In3Ag7 in P3m1, uniaxially strained by +0.8% along [0001] by PET-MAD-S 1.6 (machine-learned potential) => strain energy 0.181 meV per atom, stress along the uniaxial loading direction (positive for tension) 0.386 GPa
InBi3Te3 in R3m, +2% biaxial strain in the (0001) plane by PBE+D3(BJ) => length of lattice vector a 4.397 Å, c 40.91 Å, density ρ 8.180 g/cm^3, mean nearest-neighbour distance 3.093 Å, shortest bond length from In to its first coordination sphere 2.981 Å, longest In–X distance (X = first-shell neighbor) 3.270 Å
CrCsS2O8 in P321 by r2SCAN => net spin moment 0.00 Bohr magnetons per atom [experiment: CrCsS2O8 (P-3): saturation moment per atom 0.25 μB (powder, 1.8 K, magnetisation against field)]
BiSr4Sb in Fmm2 by PBEsol => atomic volume 37.1 A^3/atom